Computed values

formula  space group  case  theory  result  measured
IrCo  Pm  -3% biaxial strain in the (010) plane, other dimensions held  PET-OMat-S (machine-learned potential)  elastic strain energy 39.60 meV/atom; average in-plane stress (σxx + σyy)/2 (tensile > 0) -17.99 GPa  -
body-centered cubic niobium metal  -  ε_biax = -0.75% in the (001) plane  GFN1-xTB (tight binding)  volume per atom 19 Å3/atom  unstrained Nb (Im-3m): volume = 17.98 Å³/atom (diffraction)
L12 TaCo3  Pm-3m  ε_biax = +3% in the (111) plane  PW91  average DOS within approximately ±0.2 eV of the Fermi level 1.003 states/eV per atom; mean carrier speed at the Fermi energy 2.450 10⁵ m/s  -
monoclinic Ca4Co3BC4  C2/m  -  DFT-PBE  magnetic moment per atom 0.2 μB/atom  -
tetragonal GeBiSbS4  I-4m2  -  PET-OMat-S (machine-learned potential)  lowest q = 0 optical phonon frequency ν_opt (minus sign if imaginary) -164.0 cm^-1  -
rock-salt magnesium telluride  -  -  DFT-PBEsol  calculated density 4.898 g/cc; average nearest-neighbour interatomic distance 2.953 angstrom; unit-cell edge length a 5.906 angstrom; shortest Mg–X distance (X any atom) 2.953 angstrom  MgTe (β, wurtzite, P63mc): density = 3.81 g/cm³
tetragonal Pb2SSe  P4/mmm  -  PET-OMAD-S (machine-learned potential)  second-order elastic constant C44 11.15 GPa  -
Mn2CuCoGe2  P-6m2  +1.6% uniaxial strain along [1-100]  DFT-PBE  volume per atom 13 Å3/atom  -
monoclinic Fe2CoNi  Cm  10 GPa  DFT-PBE  average DOS within approximately ±0.2 eV of the Fermi level 0.916 states/eV per atom; mean carrier speed at the Fermi energy 2.608 10⁵ m/s; spin polarization P close to the Fermi level -52.05 %; largest single-site spin moment (m_max) 2.512 Bohr magnetons  -
monoclinic V6Ag3O13  C2/m  -  PBE+U  E_form -2.0 eV atom⁻¹  -
gamma-lithium metaborate  -  -1.5% [001] uniaxial strain  DFT (LDA)  average high-frequency dielectric constant 2.967; zero-frequency electronic refractive index (directional average) 1.722; birefringence (ne − no) 0.015  -
tetragonal Fe2Co5Ni  P4/mmm  +1% [001] uniaxial strain  DFT-PBEsol  average DOS within approximately ±0.2 eV of the Fermi level 1.117 states/eV per atom; spin polarization P close to the Fermi level -63.10 %; largest single-site spin moment (m_max) 2.362 Bohr magnetons; elastic strain energy 0.591 meV/atom; uniaxial tensile stress (negative in compression) 2.003 GPa  -